Simulation summary

Experiment gives TaS2 (P63/mmc) a work function of 5.6 eV. When a free-standing 2D crystal of 3R-TaS<sub>2</sub> (2L) is calculated with rev-vdW-DF2, the electron work function is 6.2 eV.
We ran SevenNet-0 (machine-learned potential) on a zinc-on-aluminum substitution (Zn<sub>Al</sub>) (site 1 of 3) in Al<sub>3</sub>B<sub>5</sub>N<sub>8</sub> [#8] (1 out of 6) and found that its substitution energy is 4.0 eV.
We ran PET-MAD-S 1.6 (machine-learned potential) on the (110) surface of Cd2V2O7 [C2/m] (11.1 Å film) and found that its γ<sub>surf</sub> is 0.5 J m-2.
We ran vdW-DF2 on a free-standing 2D crystal of CrBr<sub>3</sub> and found that its electron affinity is 4.5 eV.
When VSnS<sub>4</sub> [#10] is calculated with PBE+D3(BJ), the lattice constant a is 5.419 angstrom, the b-axis lattice constant is 3.441 angstrom, the cell parameter along the c axis is 6.268 angstrom, the theoretical density is 4.232 g/cc, the mean nearest-neighbor separation is 2.407 angstrom and the ∠(a, c) of the conventional cell is 90.78 degrees.
When ordered Ge<sub>0.5</sub>Si<sub>0.5</sub>O<sub>2</sub>(010) [#65] (9.2-Å-thick slab) is calculated with HSE06@PBE, the computed minimum direct band gap is 3.953 eV.
We ran HSE06 on In3As2Sb [P1] (remark: doubtful: the step to a band edge, which was taken from another method's bands, may not hold here) and found that its computed electronic gap between occupied and empty levels is 0.063 eV.
We ran r²SCAN+rVV10 on a nitrogen-on-oxygen substitution (N<sub>O</sub>) (site 2 of 3) in MoO<sub>3</sub>-II (1 out of 24) and found that its substitution energy is 4.5 eV.
When the (110) surface of Ti2CN [P4/mmm] (6.4 Å film) is calculated with PBE, the electron work function is 3.5 eV.
When a neutral aluminum vacancy defect (Vac<sub>Al</sub>) in AlSb [#36] (Sb-rich chemical potentials, 32 atoms per supercell, biaxial ε<sub>∥</sub> = -1% in (10-10)) is calculated with PBE, the E<sub>form</sub> is 2.2 eV.
In experiments on Na2AgAs (C2221), the volume is 22.60 Å³/atom (diffraction). When Na<sub>2</sub>AgAs [#63] is calculated with PBE, the cell volume per atom is 23 Å3/atom.
When ordered Sn<sub>0.25</sub>Ge<sub>0.75</sub>(11-20) [#160] (10.6 Å slab, dangling bonds saturated with H) is calculated with r2SCAN, the ionization potential is 4.6 eV.
We ran MACE-MPA-0 (machine-learned potential) on ordered Ag<sub>5</sub>PS<sub>4</sub>I<sub>1.5</sub>Cl<sub>0.5</sub> [#8] and found that its highest Γ-point phonon frequency of the simulation cell is 476.1 cm-1 and its enthalpy of mixing ΔH<sub>mix</sub> from the Amm2 end members Ag<sub>5</sub>PS<sub>4</sub>Cl<sub>2</sub> and Ag<sub>5</sub>PS<sub>4</sub>I<sub>2</sub> is 2.203 meV per atom.
We ran PBE on SnHfGe<sub>2</sub>(11-20) [#160] (8.7-Å-thick slab) (remark: doubtful: the cells may differ in a second way, such as a distortion that only some of them made, so their differences needn't come from the stated change) and found that its mean density of states in a window of roughly ±0.2 eV centred on E<sub>F</sub> is 0.589 states/eV per atom.
We ran PBE on the (11-20) surface of CdHgZnSe3 [P3m1] (6.4 Å film) and found that its computed band gap is 1.2 eV.
When WPtNi [#44] is calculated with PBE, the cell volume per atom is 14 Å3/atom.